Computed values

Within PET-OMat-S+D3(BJ) (machine-learned potential), HfNBr in No. 59 (8 GPa) is found to have a volume of 18.2 Å³ per atom. In the lab, HfNBr (Pmmn) at ambient pressure shows a volume of 21.12 Å³/atom (diffraction). NbZrCN in No. 99 was studied in MACE-MPA-0 (machine-learned potential), where its volume equals 11.9 Å³ per atom. zinc blende ZnS in F-43m was studied in DFT-PBEsol, where its volume equals 19.4 Å³ per atom. In the lab, it shows a volume of 19.84 Å³/atom (diffraction). Ag7In3 intermetallic in No. 156 (biaxially strained by -2.25% in the (0001) plane) was studied in DFT (LDA), where its volume equals 17.7 Å³ per atom. CdSnO2 (cadmium tin oxide) in No. 99 was studied in DFT (LDA), where its volume equals 16.2 Å³ per atom. Within DFT (r2SCAN), YScTa2O8 in P2 is found to have a volume of 12.2 Å³ per atom. AlIn2SbAs2 in No. 119 was studied in DFT (LDA), where its volume equals 27.6 Å³ per atom. Within PET-MAD-S 1.6 (machine-learned potential), AgRb2PO4 in No. 11 (3 GPa) is found to have a volume of 15.7 Å³ per atom. Within LAK, MoAg intermetallic in No. 65 (-1% uniaxial deformation along [001]) is found to have a volume of 17.3 Å³ per atom. cubic CsPbF3 in Pm-3m (+2% biaxial strain in the (001) plane) was studied in WC, where its volume equals 23.4 Å³ per atom. Experimentally, unstrained CsPbF3 (Pm-3m) has a volume of 22.12 Å³/atom (diffraction). Hg2SSe in No. 115 was studied in DFT-PBE, where its volume equals 29.0 Å³ per atom. Within MACE-MPA-0 (machine-learned potential), Ni3Sn2Bi2 in Cm (at 9 GPa) is found to have a volume of 18.3 Å³ per atom. Within DFT-PBEsol, TiWO4 (titanium tungsten oxide) in No. 119 is found to have a volume of 10.8 Å³ per atom. Within GFN1-xTB (tight binding), GeSi2N4 in No. 6 (+1% uniaxial deformation along [010]) is found to have a volume of 11.9 Å³ per atom. AuBiAsCl in R3m was studied in SevenNet-0+D3(BJ) (machine-learned potential), where its volume equals 29.0 Å³ per atom. CrMoO6 (chromium molybdenum oxide) in No. 123 (2.5 GPa) was studied in PET-OMAD-S (machine-learned potential), where its volume equals 12.5 Å³ per atom.